Computed values

Within r2SCAN+rVV10, valentinite (antimony trioxide) is found to have a computed band gap E_g of 2.29 eV. Experiment gives Sb2O3 (Pccn) an optical gap of 3.3 eV (orthorhombic).
Within DFT-HSE06, TiO(TeO3) in Pnma is found to have a computed band gap E_g of 3.57 eV.
CsCdZn3Ga3Al2Te3Se9 in P1 was studied in r2SCAN+rVV10, where its heat of formation equals -0.83 eV/atom.
Within r2SCAN+rVV10, a (10-17) slab of KLa4Te5 in R-3m is found to have a surface energy of 0.59 J/m².
LaErO3 in P3m1 was studied in DFT-r2SCAN, where its cell volume per atom equals 14.7 A^3/atom. As measured, LaErO3 (Pnma) has a volume of 15.00 Å³/atom (diffraction).
Within DFT-r2SCAN, Pd5Sb3 in C2/c is found to have a cell volume per atom of 18.3 A^3/atom.
Within r2SCAN+rVV10, Ba7Ag2Bi in Cmc21 is found to have a bulk elastic modulus of 16 GPa.
Within DFT-r2SCAN, In14Ge6SeS28 in P-1 is found to have a heat of formation of -0.53 eV/atom.